formula & space group & system & functional & remark & result & measured \\
\hline
orthorhombic barium zinc oxysulfide (BaZnOS) & Cmcm & (100)-oriented surface, 3.9 Å thick film & revTPSS & - & electron affinity χ 1.9 eV & - \\
Sn3CGe2 & F222 & - & PBEsol & - & density of states within about 0.4 eV of the Fermi energy 0.181 states/eV per atom & - \\
β-dimagnesium silicide(111) slab & - & 14.6 Å thick film & PBEsol & - & electron affinity χ 3.0 eV & - \\
orthorhombic ordered Hf0.5Ti0.5Si2 & F222 & - & PBE & doubtful: it includes the strain energy of another functional's geometry & ΔHf -0.5 eV per atom & - \\
orthorhombic TaNbO5 & Pmc21 & Mo at the Ta position, 1 in every 4 substituted & BLYP & - & net spin magnetization integrated over the cell 0.937 Bohr magnetons; largest atomic spin magnetic moment 0.490 Bohr magnetons & - \\
cubic LuIn3 & Pm-3m & Zr at the Lu position, 1 in every 8 substituted & LAK & - & density of states within about 0.4 eV of the Fermi energy 0.365 states/eV per atom & - \\
monoclinic ordered Cd0.25Zn0.75O(010) slab & Cm & 5.0 Å thick film & PBE0@PBE & - & calculated band-gap energy 3.6 eV & Cd0.25Zn0.75O (alloy, P63mc): band gap 2.46 eV (film, near-band-edge luminescence) \\
monoclinic Ca3MnO4(010) slab & C2/m & 8.3 Å thick film & PBE+U & doubtful: it includes the strain energy of another functional's geometry & E_surf 1.6 J/m^2 & - \\
rhombohedral ordered Ge0.875Si0.125 & R3 & - & PBEsol & - & density of states within about 0.4 eV of the Fermi energy 0.195 states/eV per atom & - \\
fluorite-type Al2Cu(110) slab & Fm-3m & 10.1 Å thick film & PBEsol & doubtful & density of states within about 0.2 eV of the Fermi energy 0.323 states/eV per atom & - \\
K2AgBiSb2 & P-4m2 & Pb substituting for Bi, 1 in 4 & PBEsol & doubtful & density of states within about 0.4 eV of the Fermi energy 0.247 states/eV per atom & - \\
α-elemental tin & Fd-3m & - & r2SCAN & - & cell volume per atom 35 A^3/atom & volume 34.19 Å³/atom (diffraction) \\
tetragonal ordered Al0.5Ga0.5P & P-4m2 & - & GFN1-xTB (tight binding) & - & ω_max(Γ) of the simulation cell 368.6 1/cm; AlP–GaP mixing energy (F-43m endmembers as reference) -46.38 meV atom⁻¹ & - \\
tetragonal RhCoAl2(110) slab & P4/mmm & 4.2 Å thick film & PBE & - & average nearest-neighbor distance 2.473 angstrom; geometric slab thickness excluding atomic radii 2.263 angstrom; shortest interatomic distance d_min 2.450 angstrom & - \\
monoclinic Si6C5Ge & Cm & - & PBE+D3 & - & density of states within about 0.4 eV of the Fermi energy 0.101 states/eV per atom & - \\
Mo2SSe3 & P-6m2 & neutral Se vacancy (site 1 of 3), 36-atom cell & r²SCAN+D3(BJ) & - & average outward movement of the atoms coordinating the defect site -0.029 angstrom; maximum atomic displacement in the host lattice 0.047 angstrom & - \\